Task: estimate the Boltzmann equation in the hybrid HSE06 result for Al$_{3}$GaN$_{4}$ (No. 160) (temperature: 300, grain: 20).
Answer: average κ$_{L}$ at 300 K (HSE06, BTE) 137.65 W/m-K, min. principal κ$_{L}$ (300 K, BTE, HSE06) 75.22 W/m-K, max/min LTC anisotropy at 300 K (DFT-HSE06 + BTE) 2.24, HSE06-BTE average phonon linewidth normalized by frequency at 300 K 0.20 % and coherence (tunnelling) conductivity normalised to total κ$_{L}$ at 300 K (HSE06 + BTE) 1.00 %

Q: What does PBEsol give for LiNi$_{2}$P$_{2}$ (No. 139)?
A: The mean atomic volume is 13 Å³ per atom.
When it is measured, the volume is 13.04 Å³/atom (diffraction).

Q: What does Meep, on r²SCAN give for GaNi$_{6}$Sc$_{2}$ (No. 12)?
A: The wire-grid extinction ratio (ER) at λ = 193 nm is 11.3 dB and the wire-grid polarizer transmittance at 193 nm is 25 %.

Q: What does HSE06+D3 give for BInS$_{2}$ (No. 140)?
A: The net spin moment is 0.0 Bohr magnetons per atom.